Simulation summary

[PBEsol] scandium yttrium nitride ScYN2 (space group Pmm2): calculated VBM–CBM gap = 0.00 eV
[PBEsol] MgHg4S4Se (space group R3m), +1.6% biaxial strain in the (0001) plane: calculated VBM–CBM gap = 0.00 eV
[MS-B86bl] lutetium scandium selenide LuScSe2 (space group P4/mmm) (remark: doubtful: the cell isn't fully relaxed): calculated VBM–CBM gap = 0.00 eV
[CAM-B3LYP] potassium lithium selenide KLiSe (space group Pnma): calculated VBM–CBM gap = 6.30 eV
[HSE06] ZnSnSb2 (space group Cm): calculated VBM–CBM gap = 0.00 eV [measured: ZnSnSb2 (phase not stated): band gap 0.4 eV (298 K)]
[HISS] calcium niobium oxide Ca3NbO4 (space group P2/c), in the Ca3VO4 lattice (remark: doubtful: a missing or small moment may come from starting with too little spin, or none): calculated VBM–CBM gap = 0.00 eV
[r2SCAN+D3(BJ)] Sb4Se3 (space group Pnma): calculated VBM–CBM gap = 1.39 eV
[HISS] Zr4N2TeSe (space group P-6m2): calculated VBM–CBM gap = 0.00 eV
[HSE06] magnesium sulfide MgS2 (space group Pnnm): calculated VBM–CBM gap = 3.09 eV
[LDA] yttrium scandium indium sulfide YSc2In3S6 (space group C2/m), in the YSc2In3Se6 lattice: calculated VBM–CBM gap = 0.66 eV
[HSE06] intermetallic TiVMoCo (space group F-43m): calculated VBM–CBM gap = 0.00 eV
[vdW-DF3-opt1] intermetallic Ca2La4CoNi3 (space group Cm), +1% biaxial strain parallel to (001): calculated VBM–CBM gap = 0.00 eV
[HSE06] MgTiCuZn (space group F-43m): calculated VBM–CBM gap = 0.00 eV
[r2SCAN] radium strontium fluoride RaSrF2 (space group R-3m): calculated VBM–CBM gap = 0.00 eV
[HSEsol] omega-Ti, +1.5% strain along the [0001] axis, no transverse cell relaxation: calculated VBM–CBM gap = 0.00 eV [measured: unstrained Ti (P63/mmc): band gap 0 eV (a metal, no gap)]
[r2SCAN] intermetallic SrRuZn (space group P-6m2): calculated VBM–CBM gap = 0.00 eV
[HSE06] intermetallic Co2IrZn (space group P4/mmm): calculated VBM–CBM gap = 0.00 eV
[HISS] intermetallic TaW3Nb2 (space group Cmm2), in the TaW3Mo2 lattice: calculated VBM–CBM gap = 0.00 eV
[HSE06] AlGa4N4As (space group R3m): calculated VBM–CBM gap = 0.00 eV
[r2SCAN+SOC] intermetallic Li3CeBi2 (space group P-3m1), +1.5% biaxial strain parallel to (10-10), zero out-of-plane strain: calculated VBM–CBM gap = 0.00 eV
[HSE06] rubidium copper telluride RbCuTe (space group P-6m2), in the KCuTe lattice: calculated VBM–CBM gap = 1.76 eV
[N12-SX] GaAg2BO4 (space group I-4), +1.5% biaxial strain parallel to (001), zero out-of-plane strain: calculated VBM–CBM gap = 1.95 eV
[r2SCAN+SOC] Zr4O2SbS (space group P-6m2): calculated VBM–CBM gap = 0.00 eV
[DD-PBE0] AlFBrI (space group R3m): calculated VBM–CBM gap = 2.30 eV
[HSE06] In5GaAs3P3 (space group P3m1): calculated VBM–CBM gap = 0.72 eV
[HSE06] calcium vanadium oxide Ca2V2O7 (space group P-1), -1.5% [010] uniaxial strain: calculated VBM–CBM gap = 4.56 eV [measured: unstrained Ca2V2O7 (P-1): band gap 2.67 eV (powder, UV-visible absorption edge)]
[RS-DDH] Cd5Hg3S8 (space group P3m1): calculated VBM–CBM gap = 1.28 eV
[B1WC] Ge2S3Se (space group Pm): calculated VBM–CBM gap = 0.98 eV
[HSE06] AgC2N3 (space group Pnma), +2% biaxial strain parallel to (001), zero out-of-plane strain: calculated VBM–CBM gap = 4.96 eV
[HSE06] gallium aluminum nitride GaAl2N3 (space group Imm2): calculated VBM–CBM gap = 4.54 eV [measured: GaAl2N3 (alloy, P63mc): band gap 4.87 eV (film, optical transmittance and reflectance)]
[HISS] intermetallic MgNi2Al (space group P4/mmm): calculated VBM–CBM gap = 0.00 eV
[GW (G0W0 from PBEsol)] pyrophyllite dehydroxylate (Al2Si4O11): calculated VBM–CBM gap = 7.21 eV